DFT results

formula, space group, case, functional, remark, result, lab value
Zn2CuGeO4, R3m, -, SevenNet-0 (machine-learned potential), -, formation energy -1.10 eV/atom, -
NaEuZn2, P4/mmm, at a pressure of 1 GPa, GGA-PBE, -, atomic volume 23.9 Å³ per atom, -
GaAlSb2, P3m1, -, PET-MAD-S 1.6 (machine-learned potential), -, incompressibility 51 GPa, -
Cd2SeSO8, Amm2, -, GGA-PBE, -, hole effective mass mh* harmonically averaged over directions 1.732 m₀, -
AuAg2Sn, Fm-3m, -, GGA-PBEsol, doubtful: the cell is unstable against strain in DFT, C11 96.08 GPa; C12 112.8 GPa; C44 41.57 GPa, -
CsWN2F, P4/mmm, -, r²SCAN, -, formation energy -0.73 eV/atom, -
ZrCo3B2, P6/mmm, -, SevenNet-l3i5 (machine-learned potential), -, formation energy -0.59 eV/atom, -
NbMo2WSe8, Pmm2, -, optB88-vdW, -, "near-Fermi-level density of states (DOS, window half-width ≈ 0.4 eV) 0.331 states/eV per atom", -
cubic PbHfO3, Pm-3m, -, HSE06@PBE, -, calculated energy gap 3.52 eV, "PbHfO3 (perovskite, Pbam): band gap 3.4 eV (optical measurement)"
CuAu-ordered Ga2PAs, -, -1.6% (001) biaxial strain, GGA-PBE, -, hole effective mass mh* harmonically averaged over directions 0.131 m₀; elastic strain energy 4.531 meV/atom; average of the two in-plane principal stresses (tension taken as positive) -2.041 GPa, -
B3P2As, I-4m2, -, r²SCAN, without LO-TO splitting, top zone-centre optical mode 793 cm^-1, -
B2 RuAl, Pm-3m, on the lattice of RuGa, revPBE, -, "near-Fermi-level density of states (DOS, window half-width ≈ 0.2 eV) 0.878 states/eV per atom; avg. Fermi velocity vF 5.094 10⁵ m/s; polycrystalline shear modulus in the Voigt-Reuss-Hill approximation 89.85 GPa; Hill Young's modulus EH 226.6 GPa; C11 253.5 GPa; C12 110.6 GPa", "unstrained RuAl (Pm-3m): shear modulus 106 GPa (polycrystal, experimental column of Table 8), Young's modulus 267 GPa"
EuGe2-type BaSi2, -, -, PBE+D3(BJ), doubtful: it includes the strain energy of another functional's geometry, energy difference ΔE with respect to the Pnma phase -26.45 meV/atom, -
CoNi3SiV3, Pm, -, MACE-MPA-0 (machine-learned potential), without LO-TO splitting, top zone-centre optical mode 319 cm^-1, -
nitratine (NaNO3), R-3c, +0.75% biaxial strain in the (0001) plane, GGA-PBEsol, without LO-TO splitting, top zone-centre optical mode 1411 cm^-1, "NaNO3 (R-3c): highest zone-centre phonon 1384 cm⁻¹ (powder, film, micro-Raman)"
Sr2SnTiO6, Fm-3m, -1.2% uniaxial deformation along [110], rigid-ion Morse (force field), -, atomic volume 12.7 Å³ per atom, -
HfTi4N5, I4/m, -, r²SCAN, -, atomic volume 10.0 Å³ per atom, -
InAlO3, P63/mmc, at a pressure of 1.5 GPa, PET-OMat-S (machine-learned potential), -, atomic volume 11.2 Å³ per atom, -
Fe3Co2Mn, P-3m1, -, MACE-MPA-0 (machine-learned potential), -, C44 74.16 GPa, -
InGaN2, P3m1, -1% uniaxial deformation along [0001], GGA-PBEsol, -, atomic volume 13.3 Å³ per atom, -
AuBr, -, "two-dimensional (2D) nanosheet, +2% in-plane biaxial strain", GGA-PBE, -, E_vac − E_CBM 3.24 eV, -
ZrSSe, -, "two-dimensional (2D) nanosheet, +1% in-plane biaxial strain", HSE06@PBE, doubtful, ionisation energy 6.34 eV, -
EuPb3, P4/mmm, +5.4% shear strain between [110] and [001], GGA-PBEsol, -, mean nearest-neighbour (NN) spacing 3.359 angstrom; minimum first-shell distance around Eu 3.359 angstrom; d_max from Eu to its first coordination shell 3.489 angstrom, -
chalcopyrite MgSiP2, I-42d, -, r²SCAN, -, calculated energy gap 1.65 eV, "band gap 2.34 eV (chalcopyrite, UV-vis-NIR transmittance)"